First-principles data

crystal	space group	case	method	theoretical minimum direct band gap [eV]	experimental value
In4Al4P4Sb3As	R3m	+0.5% biaxial strain in the (0001) plane	r2SCAN	0.677	-
ottemannite Sn2S3	Pnma	+1% biaxial strain in the (010) plane	HSEsol	1.236	-
BiSbO4	Cmmm	-	GW (G0W0@PBE)	2.731	-
Sr2TiPbO6	Amm2	at 9 GPa	HSEsol	3.270	-
SnGeS2	-	2D form	LDA (VWN)	1.413	-
Ag3SBr	R32	-	PBEsol	0.792	-
hexagonal BN	-	+1% biaxial strain in the (0001) plane	PBEsol	3.402	BN (hexagonal (h-BN), P63/mmc): smallest direct gap = 6.4 eV (film, 300 K, photocurrent spectroscopy)
zinc-blende CdSe	-	-	PBE+U	0.487	band gap = 1.67 eV (zincblende)